Calculated properties

Calculations on trigonal HfNbVN₃ [No. 149] with optB86b-vdW yield an enthalpy of formation of -1.3 eV atom⁻¹.

Calculations on rhombohedral Sc₂ZnGeO₆ [No. 146] with LDA (remark: doubtful: it includes the strain energy of another functional's geometry) yield an enthalpy of formation of -2.9 eV atom⁻¹.

With PBEsol, we obtain for orthorhombic NbMoAgAl₅ [No. 25] an enthalpy of formation of -0.3 eV atom⁻¹.

Calculations on rhombohedral Cs₃NbSe₃Te [No. 160] with LDA yield an enthalpy of formation of -1.1 eV atom⁻¹.

Calculations on tetragonal NbNi₂Si₂ [No. 139] with vdW-DF2 yield an enthalpy of formation of -0.3 eV atom⁻¹.

Calculations on SrGaAlS4 [P4/nbm] with r2SCAN yield an enthalpy of formation of -1.5 eV atom⁻¹.

Calculations on tetragonal MgIn₂Se₄ [No. 82] with r2SCAN yield an enthalpy of formation of -0.9 eV atom⁻¹.

With r²SCAN+rVV10, we obtain for Na2Rb2SSe [P4mm] an enthalpy of formation of -1.0 eV atom⁻¹.

With mBEEF, we obtain for rhombohedral perovskite LaCrO₃ (remark: not the ground state; doubtful: it includes the strain energy of another functional's geometry) an enthalpy of formation of -3.2 eV atom⁻¹. Experimentally, LaCrO3 (Pnma) has a formation enthalpy of -1536 kJ/mol, or -3.184 eV/atom (298.15 K, from solid-state cell emf measured at 875-1175 K).

With optB88-vdW, we obtain for LuTa2Ru3 [P4/mmm] (remark: doubtful: it includes the strain energy of another functional's geometry) an enthalpy of formation of -0.5 eV atom⁻¹.

With r2SCAN, we obtain for tetragonal ScZrO [No. 129] an enthalpy of formation of -2.1 eV atom⁻¹.

With MS-PBEl, we obtain for trigonal Zr₂N [No. 164] an enthalpy of formation of -1.2 eV atom⁻¹.